Simulation summary

Calculations on SiSeS (space group Ima2) with PBE+D3(BJ) yield an average volume per atom of 25.4 Å³/atom.
With rev-vdW-DF2, we obtain for MoSeTe (space group P6₃mc) an average volume per atom of 22.8 Å³/atom.
Calculations on alpha-quartz SiO2 (space group P3121) with MACE-MPA-0+D3(BJ) (machine-learned potential) yield an average volume per atom of 12.6 Å³/atom. In the lab, it shows a volume of 13.03 Å³/atom (diffraction).
Calculations on CdCl₂ (space group R-3m) with SevenNet-0+D3(BJ) (machine-learned potential) yield an average volume per atom of 25.4 Å³/atom. In the lab, it shows a volume of 24.94 Å³/atom (diffraction).